DFT results

At the LDA level, InBN2 (P-4m2) shows a theoretical Eg^dir of 0.933 eV.
Experimentally, BaSrTi2O6 (alloy, Pm-3m) has a smallest direct gap of 3.96 eV (film, optical transmittance). According to PBEsol, BaSrTi2O6 (Fm-3m) has a theoretical Eg^dir of 1.809 eV.
According to HSE06@PBE, ordered Cd0.5Mg0.5S (R3m) ((0001)-plane biaxial strain: +1%) has a theoretical Eg^dir of 2.740 eV.
Measurements on PbSe (rocksalt, Fm-3m) at ambient pressure find a smallest direct gap of 0.29 eV (300 K). At the HSE06@PBE level, PbSe (Cmcm) (under 3 GPa pressure) (remark: doubtful: the k-points may have missed a band edge, or a crossing of bands) shows a theoretical Eg^dir of 1.070 eV.
At the PBE level, Mg2TiSiO6 (R3) (under 9 GPa pressure) shows a theoretical Eg^dir of 3.557 eV.
According to HSE06, BiSbSeTe2 (R3m) has a theoretical Eg^dir of 0.273 eV.
According to HSE06, Rb2KAlF6 (Fm-3m) has a theoretical Eg^dir of 8.883 eV.
According to LDA+U, Cu2InAlO4 (Imm2) ((100)-plane biaxial strain: +0.5%) has a theoretical Eg^dir of 1.158 eV.
Experimentally, Bi2S1.5Te1.5 (alloy, R-3m) has a band gap of 0.2 eV (ARPES at 10-80 K). At the HSE06@PBE level, ordered Bi2S1.5Te1.5 (Cm) shows a theoretical Eg^dir of 0.720 eV.
In experiments on WMoS2Se2 (alloy, P63/mmc), the optical gap is 1.74 eV (nanostructure, UV-Vis absorbance). At the HSE06 level, WMoS2Se2 (P-3m1) shows a theoretical Eg^dir of 1.887 eV.
At the GFN1-xTB (tight binding) level, ordered Ge0.2Si0.8C (P3m1) shows a theoretical Eg^dir of 3.102 eV.
At the r2SCAN level, AlBNP (P-6m2) ((0001)-plane biaxial strain: -2.4%) shows a theoretical Eg^dir of 1.127 eV.
At the HSE06@PBE level, WMo3S8 (Pmm2) (+2% biaxial strain in the (010) plane, other dimensions held) shows a theoretical Eg^dir of 1.974 eV.
According to PBE+D3(BJ), MgCdZn2S4 (P3m1) has a theoretical Eg^dir of 1.825 eV.
According to HSEsol, BiSbTe3 (R3m) has a theoretical Eg^dir of 0.258 eV.
When unstrained ZnTe (F-43m) is measured, the band gap is 2.3 eV (bulk). According to PBE+D3(BJ), sphalerite ZnTe ((001)-plane biaxial strain: -0.8%) has a theoretical Eg^dir of 1.322 eV.
According to PBE, Ba2ZrHfO6 (P4/mmm) has a theoretical Eg^dir of 3.485 eV.
At the HSE03 level, Ge5Si9 (R3m) ((10-10)-plane biaxial strain: +1%) shows a theoretical Eg^dir of 1.346 eV.
According to HSE06, Hg2Zn2S3Se (P3m1) has a theoretical Eg^dir of 1.223 eV.
According to PBE, ordered PbS0.8Se0.2 (C2/m) has a theoretical Eg^dir of 0.485 eV.
According to HSE06@PBE, a 2D sheet of La2GeBr2 (+0.8% in-plane biaxial strain) has a theoretical Eg^dir of 0.963 eV.
According to LDA, WMo3S4Se4 (P3m1) has a theoretical Eg^dir of 0.606 eV.
At the HSE03 level, ordered Cd0.5Zn0.5O (R3m) ((10-10)-plane biaxial strain: +3%) (remark: doubtful: the step to a band edge, which was taken from another method's bands, may not hold here) shows a theoretical Eg^dir of 0.995 eV.
According to LDA, ordered Ge0.5Sn2.5N4 (F-43m) has a theoretical Eg^dir of 0.404 eV.